DFT results

PBE+D3(BJ) predicts that γ-In2S3 (P-3m1) (ε_biax = +2% in the (0001) plane) (remark: without LO-TO splitting) has an ω_max(Γ) of 278 cm-1. As measured, unstrained In2S3 (beta, I41/amd) has a highest zone-centre phonon of 368 cm⁻¹ (300 K, Raman).

EAM (force field) predicts that W2PtNi (Pmmm) ((001)-plane biaxial strain: +1.5%, cell clamped out of plane) (remark: without LO-TO splitting) has an ω_max(Γ) of 195 cm-1.

PET-OMat-S (machine-learned potential) predicts that ZrRu3C (Pm-3m) (at 4 gigapascals) (remark: without LO-TO splitting) has an ω_max(Γ) of 532 cm-1.

PBE gives Y2O3 (R-3c) (in the unit cell of In2O3) (remark: without LO-TO splitting) an ω_max(Γ) of 650 cm-1. When unstrained Y2O3 (Ia-3) is measured, the highest zone-centre phonon is 592 cm⁻¹ (powder, Raman).

PBEsol predicts that fluorite-type LaH2 (Fm-3m) (+1.5% [001] uniaxial strain, lateral dimensions fixed) (remark: without LO-TO splitting) has an ω_max(Γ) of 949 cm-1.

SevenNet-0 (machine-learned potential) predicts that Ca2NI (R-3m) (remark: without LO-TO splitting) has an ω_max(Γ) of 342 cm-1.

GFN1-xTB (tight binding) gives ordered In0.5Ga0.375Al0.125N (P3m1) (remark: without LO-TO splitting) an ω_max(Γ) of 493 cm-1.

PBE gives Ru3Rh (P-6m2) (remark: without LO-TO splitting) an ω_max(Γ) of 256 cm-1.

MACE-MPA-0 (machine-learned potential) predicts that PdCo2B (Pnma) (remark: without LO-TO splitting) has an ω_max(Γ) of 533 cm-1.

PET-OMat-S (machine-learned potential) predicts that Fe2PtNiB2 (Fmm2) (remark: without LO-TO splitting) has an ω_max(Γ) of 501 cm-1.

PBE+D3(BJ) gives CdTeMoO6 (P-421m) (ε_biax = +2% in the (001) plane) (remark: without LO-TO splitting) an ω_max(Γ) of 940 cm-1.

SevenNet-l3i5 (machine-learned potential) gives Ca3CdO4 (P4/mmm) (remark: without LO-TO splitting) an ω_max(Γ) of 465 cm-1.

PET-OMAD-S (machine-learned potential) gives CdTiP2 (R3m) (remark: without LO-TO splitting) an ω_max(Γ) of 401 cm-1.

PBE+D3(BJ) gives PbTiI6 (R3) (remark: without LO-TO splitting) an ω_max(Γ) of 184 cm-1.

PET-OMat-S (machine-learned potential) gives ZnTe (F-43m) ((001)-plane biaxial strain: +2.4%, cell clamped out of plane) (remark: without LO-TO splitting) an ω_max(Γ) of 153 cm-1. Experimentally, unstrained ZnTe (zinc blende, F-43m) has a highest zone-centre phonon of 177 cm⁻¹ (single crystal, 300 K, off-resonance Raman).

PET-OMAD-S (machine-learned potential) gives Ca2YInTe5 (P21) (remark: without LO-TO splitting) an ω_max(Γ) of 212 cm-1.

LDA predicts that Ge2ZrSnO6 (P4/mmm) (remark: without LO-TO splitting) has an ω_max(Γ) of 875 cm-1.

PET-OMAD-S (machine-learned potential) predicts that chalcopyrite CuGaSe2 (I-42d) (ε_biax = -1.6% in the (001) plane) (remark: without LO-TO splitting) has an ω_max(Γ) of 245 cm-1. In experiments on unstrained CuGaSe2 (I-42d), the highest zone-centre phonon is 257 cm⁻¹ (polarised infrared reflectivity).

PBEsol predicts that LiGa (Fd-3m) (in the unit cell of LiAl) (remark: without LO-TO splitting) has an ω_max(Γ) of 334 cm-1.

MACE-MPA-0 (machine-learned potential) gives HfGe3Si2N8 (Pm) (remark: without LO-TO splitting) an ω_max(Γ) of 860 cm-1.

PBE gives CsNaTa2O6 (P4/mmm) (remark: without LO-TO splitting) an ω_max(Γ) of 813 cm-1.

PBEsol predicts that PdSn (P63/mmc) (remark: without LO-TO splitting) has an ω_max(Γ) of 221 cm-1.

PBE+D3(BJ) predicts that ordered In0.5Ga0.5S0.5Se0.5 (R3m) (ε_biax = -1.6% in the (0001) plane) (remark: without LO-TO splitting) has an ω_max(Γ) of 302 cm-1.

MACE-MPA-0 (machine-learned potential) predicts that Y2RhZn (P4/mmm) (ε_biax = -3% in the (001) plane) (remark: without LO-TO splitting) has an ω_max(Γ) of 145 cm-1.

PBE predicts that GaAlNP (Pmm2) (remark: without LO-TO splitting) has an ω_max(Γ) of 549 cm-1.

LDA gives FeS (P4/nmm) (+1.6% biaxial strain in the (001) plane, other dimensions held) (remark: doubtful: differences from other cells or methods may come from unequal k-meshes, smearings or other settings; without LO-TO splitting) an ω_max(Γ) of 420 cm-1.

LDA predicts that TiN (Fm-3m) (in the unit cell of HfN) (remark: without LO-TO splitting) has an ω_max(Γ) of 335 cm-1.

r2SCAN gives Ti2N2O (I4/mmm) (remark: without LO-TO splitting) an ω_max(Γ) of 782 cm-1.

PET-OMat-S (machine-learned potential) gives NbSiC2 (P3m1) (remark: without LO-TO splitting) an ω_max(Γ) of 772 cm-1.

PET-OMAD-S (machine-learned potential) predicts that Mg2CdPI2Cl (P4/mmm) (remark: without LO-TO splitting) has an ω_max(Γ) of 222 cm-1.

r2SCAN+rVV10 predicts that ordered In0.25Ga0.75Te0.25Se0.75 (P3m1) (ε_biax = +1.5% in the (0001) plane) (remark: without LO-TO splitting) has an ω_max(Γ) of 292 cm-1.

PET-OMat-S (machine-learned potential) gives Be4AgZn (F-43m) (remark: without LO-TO splitting) an ω_max(Γ) of 703 cm-1.